Simulation summary

DFT (r2SCAN) run on Y3Sc2Al3O12 garnet finished: atomic volume = 11.7 Å³ per atom [lab value: volume 11.55 Å³/atom (diffraction)]